First-principles data

Compound  Space group  Case  Theory  Remark  Result  observed
TiZr6Bi  P3  -  DFT (PBEsol)  -  volume 21.6 Å³/atom  -
trigonal Ti6In2N (titanium indium nitride)  P-3m1, no. 164  P = 3 GPa  vdW-DF-C09  -  density of states within about 0.2 eV of the Fermi level 1.188 states/eV per atom  -
TiFe4Zn  F-43m  -  PET-OMat-S (machine-learned potential)  -  volume 12.4 Å³/atom  -
CdInAlSe4  I-4  on the lattice of MgInAlSe4  HSE06 hybrid DFT  -  theoretical band gap 2.41 eV  -
Pt4CoNi5  P4/mmm  -  DFT-LDA  -  bulk modulus 263 GPa  -
Ti8Re  I4/mmm  -  DFT (PBEsol)  -  density of states within about 0.2 eV of the Fermi level 1.848 states/eV per atom  -
tetragonal MnPd5As (manganese palladium arsenide)  P4/mmm, no. 123  (001)-plane biaxial strain: -2%  DFT (PBEsol)  not the ground state  theoretical band gap 0.00 eV  -
orthorhombic Zr2TiCo2Si3 (zirconium titanium cobalt silicide)  Cmc2_1, no. 36  -  MACE-MPA-0 (machine-learned potential)  -  volume 14.9 Å³/atom  -
tetragonal Pb5S4Se  I4/m, no. 87  -  PET-OMat-S (machine-learned potential)  -  volume 27.7 Å³/atom  -
trigonal Mg4Zn4S7Se  P3m1, no. 156  (10-10)-plane biaxial strain: +3%  DFT (PBEsol)  -  energy relative to the unstrained cell 12.15 meV/atom; mean in-plane stress, positive in tension 3.083 GPa  -
triclinic C4H12Br6O4Ta2  P-1, no. 2  P = 1 GPa  HSE06+D3(BJ)  -  volume 13.5 Å³/atom  C4H12Br6O4Ta2 (P-1) at ambient pressure: volume 14.38 Å³/atom (100 K, diffraction)
rhombohedral InAlSb2 (indium aluminum antimonide)  R3m, no. 160  (0001)-plane biaxial strain: -2%  rev-vdW-DF2  -  theoretical band gap 0.19 eV  -
rhombohedral CdGa4As4Se  R3m, no. 160  +1% [11-20] uniaxial strain  CHGNet 0.3.0+D3(BJ) (machine-learned potential)  -  volume 23.6 Å³/atom  -
trigonal Sr2CoZnO2Te2  P3m1, no. 156  -  mBEEF  -  volume 23.6 Å³/atom  -
orthorhombic Ca2CO4  Pnma, no. 62  at the lattice parameters of Ca2SiO4  r2SCAN meta-GGA  -  hole mass (harmonic mean over directions) 2.422 m_e  -
rhombohedral CdAsP  R3m, no. 160  -  DFT-LDA  doubtful: it includes the strain energy of another functional's geometry  energy of formation 0.17 eV/atom  -
hexagonal intermetallic AuZn5  P-62m, no. 189  -  PET-MAD-S 1.6 (machine-learned potential)  -  shear modulus (Hill average) 35.47 GPa; Young's modulus (Hill average) 94.20 GPa; energy relative to the Cmmm structure -32.22 meV/atom; Poisson's ratio (Hill average) 0.328; longitudinal speed of sound in a polycrystal 3.733 km/s; transverse speed of sound in a polycrystal 1.889 km/s  -
WV4C5  P3m1  -  HSE06 hybrid DFT  -  density of states within about 0.2 eV of the Fermi level 0.405 states/eV per atom  -
monoclinic Li2SnTe3 (lithium tin telluride)  Cc, no. 9  -  SevenNet-0 (machine-learned potential)  -  shear modulus (Hill average) 6.45 GPa; Young's modulus (Hill average) 17.24 GPa; highest zone-centre vibration of the computed cell 275.6 cm⁻¹; energy relative to the Imm2 order 1.944 meV/atom; Poisson's ratio (Hill average) 0.337; longitudinal speed of sound in a polycrystal 2.449 km/s  -
HfCo2P2  P-3m1  -  r2SCAN+rVV10  -  density of states within about 0.2 eV of the Fermi level 0.759 states/eV per atom  -
orthorhombic intermetallic TaCo  Pnma, no. 62  -  PET-OMat-S (machine-learned potential)  -  energy of formation -0.25 eV/atom  -
rhombohedral ZnIn2GeO6  R3, no. 146  -2.4% axial strain along [0001] at fixed cross-section  HSE06 hybrid DFT  -  theoretical band gap 3.36 eV  -
rhombohedral LiRuSi2O6  R3, no. 146  -  r2SCAN meta-GGA  -  largest spin moment on one atom 0.686 μB  -
fcc argon  -  P = 2 GPa  rVV10  -  volume 28.0 Å³/atom  -